Calculated properties

We ran MACE-MPA-0 (machine-learned potential) on Mn2FeNi9 [Cmmm] (+2% biaxial strain in the (001) plane) and found that its strain-induced change in total energy is 7.459 meV atom⁻¹ and its average in-plane stress (tensile positive) is 4.983 GPa. We ran HSE03 on a sheet of TiSSe (remark: doubtful: this k-mesh is coarse for a metal) and found that its work function is 5.26 eV. When anatase TiO₂ (+2% biaxial strain in the (001) plane) is calculated with GW (G0W0@PBE), the calculated direct gap E_g,dir is 3.821 eV. Experimentally, unstrained TiO2 (anatase, I41/amd) has a smallest direct gap of 3.5 eV. We ran PBE0@PBE on hexagonal ZnSe (-1.5% biaxial strain in the (0001) plane) and found that its calculated bandgap energy is 2.96 eV. Experiment gives unstrained ZnSe (wurtzite, P63mc) a band gap of 2.8 eV. We ran PBE on barium chloride (BaCl₂) [No. 189] (-2% uniaxial strain along [0001]) and found that its average volume per atom is 29.9 A^3/atom. When unstrained BaCl2 (Fm-3m) is measured, the volume is 32.95 Å³/atom (diffraction). When HfReS2Se2 [P-6m2] (+3.6% biaxial strain in the (0001) plane, other dimensions held) is calculated with PBE, the density of states within about 0.2 eV of the Fermi energy is 0.348 states/eV per atom. We ran r2SCAN on lead scandium niobium oxide (Pb₂ScNbO₆) [No. 38] and found that its harmonic average of the effective mass of holes over crystal directions is 0.597 m₀. We ran PBE on zinc-blende ZnS (-1.5% biaxial strain in the (001) plane) and found that its calculated bandgap energy is 2.04 eV. In the lab, unstrained ZnS (zincblende, F-43m) shows a band gap of 3.7 eV (300 K). We ran PBE on ZnGeN₂ [No. 160] (+0.75% shear strain between [11-20] and [1-100]) (remark: without LO-TO splitting) and found that its highest-frequency Γ mode without LO–TO splitting is 741 cm-1. Experimentally, unstrained ZnGeN2 (Pna21) has a highest zone-centre phonon of 785.9 cm⁻¹ (single crystal, polarized micro-Raman). When cesium gallium oxide (CsGaO₂) [No. 227] (at 5 GPa) is calculated with r2SCAN, the lattice parameter a is 8.296 Å, the D_calc is 5.458 g/cm^3 and the mean nearest-neighbour (NN) spacing is 2.207 Å. When SrSi₆N₈ [No. 44] is calculated with MACE-MPA-0 (machine-learned potential), the average volume per atom is 12.0 A^3/atom. As measured, it has a volume of 11.64 Å³/atom (diffraction). We ran GFN1-xTB (tight binding) on SiGeC₂ [No. 187] (-2.25% biaxial strain in the (10-10) plane) (remark: without LO-TO splitting) and found that its highest-frequency Γ mode without LO–TO splitting is 914 cm-1. We ran r2SCAN on Cs2TiCl6 [Fm-3m] and found that its Poisson's ratio (Voigt–Reuss–Hill average) is 0.276, its longitudinal sound velocity v_l (polycrystalline) is 2.568 km/s, its transverse acoustic velocity v_T in polycrystalline form is 1.430 km/s and its Debye temperature derived from elastic moduli is 151.3 K. When lithium niobium oxide (LiNbO₂) [No. 194] (+0.5% biaxial strain in the (0001) plane) is calculated with PBE, the frequency of the lowest Γ-point optical mode (negative values denote imaginary frequencies) is 64.23 cm-1 and the ⟨ε_∞⟩ is 8.703. When MoWS₂Se₂ [No. 6] (-1.5% biaxial strain in the (001) plane, other dimensions held) is calculated with PBEsol, the calculated direct gap E_g,dir is 1.092 eV. When MoWS2Se2 (alloy, P63/mmc) is measured, the optical gap is 1.74 eV (nanostructure, UV-Vis absorbance). We ran PBEsol on Hg₂CdSe₂Te [No. 44] and found that its D_calc is 9.100 g/cm^3, its mean nearest-neighbour (NN) spacing is 2.814 Å, its lattice parameter a is 4.078 Å, its b-axis lattice constant is 5.774 Å, its c-axis lattice parameter is 12.39 Å and its average nearest-neighbor distance at the 6-coordinate Hg site is 2.906 Å. When Ni4GeSi3 [Pm] (on the lattice of Pt4GeSi3) is calculated with PBE, the density of states within about 0.2 eV of the Fermi energy is 0.406 states/eV per atom. When SnSi3 [R3m] (-3% uniaxial strain along [0001]) is calculated with GFN1-xTB (tight binding) (remark: without LO-TO splitting), the highest-frequency Γ mode without LO–TO splitting is 484 cm-1. We ran GW (G0W0@PBEsol) on lead zirconium titanium oxide (Pb₂ZrTiO₆) [No. 99] (+1.5% uniaxial strain along [100]) and found that its calculated direct gap E_g,dir is 3.245 eV. When hafnium platinum sulfide (HfPtS₄) [No. 10] is calculated with PBE+D3(BJ), the harmonic average of the effective mass of holes over crystal directions is 0.573 m₀. We ran HSE06@PBE on indium aluminum oxide (InAlO₃) [No. 194] (+2% biaxial strain in the (0001) plane) and found that its calculated direct gap E_g,dir is 4.158 eV. When zinc indium oxide (Zn₂In₂O₅) [No. 194] (+2% biaxial strain in the (0001) plane) is calculated with PBEsol, the strain-induced change in total energy is 8.630 meV atom⁻¹ and the average in-plane stress (tensile positive) is 5.352 GPa. We ran PBEsol on ZrSe [P63/mmc] (remark: doubtful) and found that its mean magnitude of the group velocity on the Fermi surface is 3.813 10⁵ m/s. When Ba₂OTe [No. 166] is calculated with PBE, the harmonic average of the effective mass of holes over crystal directions is 0.459 m₀. When Co₃Pd₃GeSi₂ [No. 174] (no spin) is calculated with PBEsol (remark: doubtful), the density of states within about 0.4 eV of the Fermi energy is 0.947 states/eV per atom. We ran HSE06 on an atomically thin sheet of zirconium tin sulfide (ZrSnS₄) and found that its calculated bandgap energy is 1.18 eV. When NiPtGeSi [No. 6] is calculated with PET-OMat-S (machine-learned potential), the frequency of the lowest Γ-point optical mode (negative values denote imaginary frequencies) is 77.03 cm-1. We ran PET-OMat-S (machine-learned potential) on 1:2 ordered perovskite Nb₂MgBa₃O₉ (at 7.5 GPa) and found that its average volume per atom is 13.5 A^3/atom. Measurements on Nb2MgBa3O9 (P-3m1) at ambient pressure find a volume of 13.64 Å³/atom (diffraction). When gallium aluminum nitride (GaAl₃N₄) [No. 8] (-1.5% biaxial strain in the (001) plane, other dimensions held) is calculated with PBEsol, the calculated direct gap E_g,dir is 3.677 eV. As measured, Al0.75Ga0.25N (alloy, wurtzite, P63mc) has a band gap of 5.25 eV (film, 300 K, deep-UV photoluminescence). When tantalum oxide (Ta₂O₅) [No. 63] is calculated with HSE06, the calculated bandgap energy is 4.56 eV. In experiments on Ta2O5 (Amm2), the band gap is 4.0 eV (powder, diffuse reflectance). When 3C-SiC [F-43m] is calculated with PBEsol (remark: doubtful: it includes the strain energy of another functional's geometry), the formation energy is -0.27 eV per atom. Measurements on SiC (F-43m) find a formation enthalpy of -65.3 kJ/mol (cubic, beta, 298.15 K). We ran PBE on ZrZn2In [P4/mmm] and found that its bulk modulus K is 90 GPa.